{"formula": "NiMn4Ta5", "sg": "P4/mmm", "case": "P = 16 GPa", "xc": "r2SCAN meta-GGA", "reflectivity R(λ = 589 nm) [%]": 54.83, "n at 193 nm": 1.586}
{"formula": "Au7W", "sg": "I4/mmm", "xc": "EAM (force field)", "remark": "doubtful: it relaxed to a cell whose proportions differ from the given one's by over 8%", "average volume per atom [Å³ per atom]": 17.2}
{"formula": "AuCrSc2C", "sg": "Cmmm", "case": "parallel (FM) spin order", "xc": "HSE06 hybrid DFT", "calculated band gap [eV]": 0.00}
{"formula": "cadmium metaborate (CdB2O4)", "sg": "I4/m", "case": "uniaxially strained by -2.4% along [001]", "xc": "DFT (PBEsol)", "average electron effective mass [m₀]": 0.60}
{"formula": "chromium ditelluride (CrTe2)", "sg": "Pnnm", "case": "(001) biaxial strain, ε = +0.5%", "xc": "HSE06 hybrid DFT", "remark": "not the ground state", "magnetization M [Bohr magnetons per atom]": 0.00, "expt.": "unstrained CrTe2 (P-3m1): saturation moment per atom 0.5667 μB"}
{"formula": "alpha-boron trioxide", "sg": "P3121", "case": "starting from the P31 structure", "xc": "r2SCAN meta-GGA", "average volume per atom [Å³ per atom]": 9.1, "expt.": "volume 9.05 Å³/atom (diffraction)"}
{"formula": "ditungsten boride (W2B)", "sg": "I4/mcm", "case": "uniaxially strained by -2.25% along [001]", "xc": "r2SCAN meta-GGA", "avg. transverse strain ε_T [%]": 0.749}
{"formula": "platinum(IV) sulfide (PtS2)", "sg": "R-3m", "case": "P = 6 GPa", "xc": "DFT-LDA", "average volume per atom [Å³ per atom]": 19.0, "expt.": "PtS2 (P-3m1) at ambient pressure: volume 18.26 Å³/atom (diffraction)"}
{"formula": "SrBaP2F10", "sg": "Imm2", "case": "constrained to the BaSrB2F10 lattice", "xc": "SG4", "calculated band gap [eV]": 4.01}
{"formula": "ZrSn2S6", "sg": "P-31m", "xc": "vdW-DF", "average electron effective mass [m₀]": 0.50}
{"formula": "ZnCoSr3O6", "sg": "R-3c", "case": "ferromagnetic (0001) sheets with alternating magnetization", "xc": "DFT (PBEsol)", "magnetization M [Bohr magnetons per atom]": 0.00}
{"formula": "Sn4Ge4SeSTe6", "sg": "P-1", "case": "(001) biaxial strain, ε = +1.2%", "xc": "DFT (PBEsol)", "average volume per atom [Å³ per atom]": 27.3}